[MACE-MPA-0 (machine-learned potential)] MoIrCo3Ni3 (P-4m2): compression modulus = 217 GPa
[r2SCAN] CdNaBr3 (R-3): compression modulus = 25 GPa
[PBEsol] ScRbTe2 (P6_3/mmc): compression modulus = 33 GPa
[r2SCAN] Ti3Ge (Pm-3n): compression modulus = 132 GPa
[PET-OMat-S (machine-learned potential)] PdRhV2 (P4/mmm): compression modulus = 197 GPa
[r2SCAN] PdCu5 (P-62m): compression modulus = 165 GPa
[rev-vdW-DF2] CO2 (P4_2/mnm), at 4 GPa: compression modulus = 31 GPa; vs lab value: CO2 (I, Pa-3): bulk modulus = 6 GPa (high-pressure phase, zero-pressure value)
[PBEsol] CuAuRb2Se2 (C2/m): compression modulus = 17 GPa
[r2SCAN] Al2Ti6O (Fm-3m), on the lattice of Ti6In2O: compression modulus = 107 GPa
[Stillinger-Weber (force field)] ordered CdSe0.25Te0.75 (P3m1): compression modulus = 45 GPa
[PBEsol] NbZr2Hf3N6 (P3m1): compression modulus = 282 GPa
[EAM (force field)] Pd2PtNi3 (R-3m): compression modulus = 187 GPa
[PET-OMAD-S (machine-learned potential)] SnIn2ZnN4 (Pm): compression modulus = 133 GPa
[MACE-MPA-0 (machine-learned potential)] Bi2Eu3 (R-3c) (remark: doubtful: it relaxed to a cell whose proportions differ from the given one's by over 8%): compression modulus = 28 GPa
[EAM (force field)] PtPd2W (I4/mmm): compression modulus = 208 GPa
[PBEsol] In3Cu12Fe (P4/mmm): compression modulus = 139 GPa
[PET-OMat-S (machine-learned potential)] Al2Cu3Ti5 (P3m1): compression modulus = 99 GPa
[PBEsol] ordered FeIr2Ga0.5Al0.5 (P4/mmm): compression modulus = 255 GPa
[r2SCAN] InTaNi2 (P4/mmm): compression modulus = 156 GPa
[PBEsol] Co2W (Fd-3m): compression modulus = 319 GPa
[vdW-DF-cx] cubic Mg2Ge: compression modulus = 52 GPa; vs lab value: bulk modulus = 54.6 GPa (Voigt average from measured stiffnesses)
[PET-OMat-S (machine-learned potential)] MnPt4Ni4 (I4/mmm): compression modulus = 182 GPa
[PET-OMat-S (machine-learned potential)] Co2Pd3Ni3 (Pm): compression modulus = 170 GPa
[r2SCAN] MgHg2SeTe2 (P3m1): compression modulus = 42 GPa
[r2SCAN] Ti2Se (P6_3/mmc), on the lattice of Hf2Se: compression modulus = 51 GPa
[PET-OMat-S (machine-learned potential)] GaZnFe2 (I4/mmm): compression modulus = 115 GPa
[r2SCAN] Ni4HfS4 (I-42m): compression modulus = 110 GPa
[r2SCAN] Te (Pm-3m), at 1.5 GPa: compression modulus = 62 GPa; vs lab value: Te (trigonal chain structure, P3121): bulk modulus = 19.4 GPa (high-pressure x-ray diffraction)
[SevenNet-0 (machine-learned potential)] ZnPd2Y (Pmma): compression modulus = 89 GPa
[MACE-MPA-0 (machine-learned potential)] ordered Ag2In0.5Ga0.5BS4 (C2): compression modulus = 65 GPa
[MACE-MPA-0 (machine-learned potential)] Pt4Sr5 (C2/m): compression modulus = 37 GPa
[PET-OMat-S (machine-learned potential)] BiAu (P6_3/mmc): compression modulus = 72 GPa